Simulation summary

Calculations on WTeMoO9 (P3m1, #156) with PET-OMat-S (machine-learned potential) yield a Hill shear modulus of 122.7 GPa, a Hill Young's modulus EH of 304.7 GPa and a Γ-point frequency of the computational cell's topmost phonon branch of 985.7 cm-1.
With PET-OMat-S (machine-learned potential), we obtain for W2MoSi6 (Immm) a Hill shear modulus of 159.8 GPa, a Hill Young's modulus EH of 382.8 GPa, a Poisson's ratio from the Hill-averaged bulk and shear moduli of 0.198, an isotropic aggregate VP of 7.045 km s⁻¹, an aggregate shear-wave velocity VS of 4.323 km s⁻¹ and a Debye temperature from elastic constants of 594.5 K.
With MACE-MPA-0+D3(BJ) (machine-learned potential), we obtain for TeSeO6 (P21/c, #14) a Hill shear modulus of 86.91 GPa, a Hill Young's modulus EH of 210.2 GPa, a Γ-point frequency of the computational cell's topmost phonon branch of 670.9 cm-1, a ΔE_mix vs. Pnma TeO3 and Pnma SeO3 of 0.654 meV/atom, a Poisson's ratio from the Hill-averaged bulk and shear moduli of 0.209 and an isotropic aggregate VP of 6.480 km s⁻¹.
With EAM (force field), we obtain for Ni2Al5 (P63/mmc) (remark: doubtful: it relaxed to a cell whose proportions differ from the given one's by over 8%) a Hill shear modulus of 24.43 GPa, a Hill Young's modulus EH of 66.96 GPa, a C11 of 117.0 GPa, a C12 of 68.64 GPa, a C13 of 72.11 GPa and a C33 of 115.1 GPa.
Calculations on InGaAl2P3As (Pmm2) with PBE yield a Hill shear modulus of 41.24 GPa, a Hill Young's modulus EH of 103.7 GPa and a ΔE_mix vs. Pmm2 Ga2Al2P3As and Pmm2 In2Al2P3As of -0.313 meV/atom.
Calculations on Cu8Ag4Ni3Co (P3m1, #156) with EAM (force field) yield a Hill shear modulus of 30.17 GPa, a Hill Young's modulus EH of 83.58 GPa, a C11 of 153.3 GPa, a C12 of 106.8 GPa, a C13 of 88.08 GPa and a C33 of 225.3 GPa.
With PET-MAD-S 1.6 (machine-learned potential), we obtain for Ca2HfZrTe6 (P21/c) a Hill shear modulus of 22.47 GPa, a Hill Young's modulus EH of 57.60 GPa, a Γ-point frequency of the computational cell's topmost phonon branch of 203.8 cm-1 and a ΔE_mix vs. Pnma CaHfTe3 and Pnma CaZrTe3 of -0.720 meV/atom.
Measurements on HgSe (F-43m) find a shear modulus of 14.8 GPa (isotropic average of measured elastic constants), a C11 of 59.5 GPa (300 K, 10 MHz ultrasonic pulse-echo), a C44 of 22.7 GPa (ultrasonic wave velocities) and a Debye temperature of 151 K (zincblende, from elastic constants, low-temperature limit). With WC, we obtain for zinc-blende HgSe a Hill shear modulus of 10.90 GPa, a Hill Young's modulus EH of 30.66 GPa, a C11 of 62.24 GPa, a C44 of 17.14 GPa, an aggregate shear-wave velocity VS of 1.174 km s⁻¹ and a Debye temperature from elastic constants of 128.4 K.
Calculations on Cd6SeS5 (Cm, #8) with Stillinger-Weber (force field) yield a Hill shear modulus of 39.66 GPa, a Hill Young's modulus EH of 97.42 GPa, a Γ-point frequency of the computational cell's topmost phonon branch of 377.1 cm-1, a ΔE_mix vs. F-43m CdSe and F-43m CdS of 2.527 meV/atom, a Poisson's ratio from the Hill-averaged bulk and shear moduli of 0.228 and an isotropic aggregate VP of 4.746 km s⁻¹.
With MACE-MPA-0 (machine-learned potential), we obtain for Zn2Mg3O5 (C2/m, #12) a Hill shear modulus of 87.18 GPa, a Hill Young's modulus EH of 220.8 GPa, a Poisson's ratio from the Hill-averaged bulk and shear moduli of 0.267, an isotropic aggregate VP of 7.565 km s⁻¹, an aggregate shear-wave velocity VS of 4.268 km s⁻¹ and a Debye temperature from elastic constants of 659.6 K.
With PET-OMat-S (machine-learned potential), we obtain for ZrTi3Li4 (I4mm) a Hill shear modulus of 16.63 GPa, a Hill Young's modulus EH of 42.08 GPa, a Γ-point frequency of the computational cell's topmost phonon branch of 360.4 cm-1, a ΔE_mix vs. P4/nmm ZrLi and P4/nmm TiLi of 10.04 meV/atom, a Poisson's ratio from the Hill-averaged bulk and shear moduli of 0.265 and an isotropic aggregate VP of 4.302 km s⁻¹.
Calculations on HfZr2In3C6 (Pm) with PET-OMAD-S (machine-learned potential) yield a Hill shear modulus of 81.01 GPa, a Hill Young's modulus EH of 210.3 GPa, a Γ-point frequency of the computational cell's topmost phonon branch of 600.8 cm-1 and a ΔE_mix vs. P2/m ZrInC2 and P2/m HfInC2 of -0.953 meV/atom.
With PET-OMat-S (machine-learned potential), we obtain for Bi2Ag2SeS3 (R-3m, #166) a Hill shear modulus of 14.56 GPa, a Hill Young's modulus EH of 40.25 GPa, a C11 of 90.39 GPa, a C12 of 48.53 GPa, a C13 of 43.51 GPa and a C33 of 66.91 GPa.
With PBEsol, we obtain for LiNa5Cl4Br2 (C2, #5) a Hill shear modulus of 14.51 GPa, a Hill Young's modulus EH of 36.48 GPa, a Γ-point frequency of the computational cell's topmost phonon branch of 243.7 cm-1, a ΔE_mix vs. Immm Li3Cl2Br and Immm Na3Cl2Br of 10.30 meV/atom, a Poisson's ratio from the Hill-averaged bulk and shear moduli of 0.257 and an isotropic aggregate VP of 4.122 km s⁻¹.
When Pd (Fm-3m) is measured, the shear modulus is 46.15 GPa (cubic, 298 K), the Young's modulus is 117 GPa (fcc), the C11 is 227.1 GPa (cubic, single crystal), the C12 is 176.04 GPa (single crystal, 300 K), the C44 is 71.7 GPa (fcc, 298 K) and the Poisson's ratio is 0.39 (fcc, 298 K, annealed). With SevenNet-l3i5 (machine-learned potential), we obtain for Pd (Fm-3m) a Hill shear modulus of 53.12 GPa, a Hill Young's modulus EH of 144.0 GPa, a C11 of 204.0 GPa, a C12 of 147.3 GPa, a C44 of 80.80 GPa and a Poisson's ratio from the Hill-averaged bulk and shear moduli of 0.355.
Calculations on Fe2CoNi (P4/mmm) with EAM (force field) (remark: doubtful: it relaxed to a cell whose proportions differ from the given one's by over 8%) yield a Hill shear modulus of 54.22 GPa, a Hill Young's modulus EH of 145.8 GPa, a C11 of 177.3 GPa, a C12 of 145.9 GPa, a C13 of 146.4 GPa and a C33 of 177.8 GPa.